Computed values

InN, (110) film, about 11 Å thick, with B for the outermost In by DFT-PBEsol → ionization potential 6.02 eV
As1 Ba6 Bi1 N2 [Fm-3m] by LDA (VWN) (remark: doubtful: it includes the strain energy of another functional's geometry) → Ba3NBi–Ba3NAs mixing energy (Pm-3m endmembers as reference) 5.418 meV per atom
ordered Sc0.6In0.4N [R-3m] by DFT (LDA) → volume 11.4 Å³ per atom
As1 Ba1 Cd1 F1 [P4/nmm], (1 0 0) facet, 6.6 Å thick layer by rSCAN → calculated smallest direct gap 1.003 eV
ordered Sn0.25Ge0.75 [P3m1], (11-20) facet, slab thickness 8.4 Å, H-passivated by DFT (LDA) → ionization potential 4.70 eV
Cl6 Cs1 Sn1 Tl1 [F-43m] by HSEsol → calculated E_g 3.83 eV
Nb1 O6 Ta2 [P-3m1] by DFT-PBE → formation energy per atom -2.30 eV/atom
α-PbO2 [Pbcn] by DFT-PBEsol → length of lattice vector a 5.066 Å, unit-cell parameter b 5.931 Å, length of lattice vector c 5.478 Å, ρ 9.652 g/cm^3, average nearest-neighbour interatomic distance 2.144 Å, shortest interatomic contact 2.144 Å [experiment: a = 4.947, b = 5.951, c = 5.497 Å (diffraction, on the paper's own axes), density = 9.8 g/cm³ (α (columbite), X-ray)]
C16 Al2Cu by DFT-PBE → volume 14.9 Å³ per atom [experiment: volume = 14.96 Å³/atom (diffraction)]
Ge1 Si2 [Imm2] by DFT-r2SCAN → length of lattice vector a 3.899 Å, unit-cell parameter b 11.68 Å, length of lattice vector c 5.504 Å, ρ 3.412 g/cm^3, average nearest-neighbour interatomic distance 2.369 Å, minimum pair distance r_min (H atoms omitted) 2.352 Å
MgCd2Zn5O8 [P3m1], Fe substituting for Zn (site 2 of 5), 1 in 15 by DFT-PBEsol → ΔE_sub 0.60 eV
Co1 Cu3 [C2/c], (0 0 1) facet, 7.0 Å thick layer by DFT-PBEsol → average nearest-neighbour interatomic distance 2.404 Å, distance between the top and bottom atomic planes of the slab 5.275 Å, shortest interatomic contact 2.282 Å
rutile VO2, (1 0 0) facet, 9.1 Å thick layer by DFT-PBEsol → density of states N(E) averaged over approximately E_F ± 0.2 eV 0.418 states/eV per atom, degree of spin polarisation around E_F 86.84 %
c-BAs by DFT (LDA) (remark: doubtful: it includes the strain energy of another functional's geometry) → formation energy per atom -0.03 eV/atom
C1 N2 Nb3 Ta3 [P3] by DFT-r2SCAN → calculated E_g 0.00 eV
B3 AlAs by r²SCAN0 → calculated largest E_g near the Fermi energy 2.991 eV, calculated energy of the lowest unoccupied state relative to the highest occupied state 2.991 eV [experiment: band gap = 2.16 eV]